Within vdW-DF2, SiS2-type BeCl2 is found to have a lattice parameter along the a axis of 5.263 Å, a unit cell dimension b of 9.848 Å and a unit cell dimension c of 5.334 Å. Experiment gives it a = 5.285, b = 9.807, c = 5.227 Å (diffraction, on the paper's own axes).
Within r²SCAN+rVV10, Mn2BiO5 [Pbam, No. 55] is found to have a lattice parameter along the a axis of 7.476 Å, a unit cell dimension b of 8.542 Å and a unit cell dimension c of 5.719 Å. In experiments on Mn2BiO5 (Pbam), a = 7.53, b = 8.528, c = 5.754 Å (orthorhombic Pbam, phase P1 (magnetic ground state), 10 K, synchrotron powder XRD, on the paper's own axes).
Within revTPSS, Sc3CrO6 [R-3] is found to have a lattice parameter along the a axis of 8.787 Å and a unit cell dimension c of 10.240 Å. Experiment gives it a = 8.82, c = 10.22 Å.
ZnHoCsTe3 [Cmcm, No. 63] was studied in r²SCANh, where its lattice parameter along the a axis equals 4.403 Å, its unit cell dimension b equals 17.089 Å and its unit cell dimension c equals 11.652 Å. Measurements on ZnHoCsTe3 (Cmcm) find a = 4.376, b = 16.721, c = 11.582 Å (153 K, diffraction, on the paper's own axes).
Within optB88-vdW, CsSbSe2 [P21/c, No. 14] is found to have a lattice parameter along the a axis of 7.671 Å, a unit cell dimension b of 10.171 Å, a unit cell dimension c of 7.545 Å and an angle β between lattice vectors a and c of 102.48 °.
h-InTbO3 was studied in PBE0, where its lattice parameter along the a axis equals 6.309 Å and its unit cell dimension c equals 12.258 Å. Measurements on InTbO3 (P63cm) find a = 6.309, c = 12.307 Å (273 K, diffraction).
Within PBE0, tetragonal TlSe [I4/mcm] is found to have a lattice parameter along the a axis of 8.173 Å and a unit cell dimension c of 7.068 Å. Experiment gives it a = 8.02, c = 7 Å (tetragonal, single crystal, X-ray diffraction).
Within vdW-DF2, Fe3P [I-4] is found to have a lattice parameter along the a axis of 9.293 Å and a unit cell dimension c of 4.472 Å. In experiments on Fe3P (I-4), a = 9.11, c = 4.458 Å (D0_e).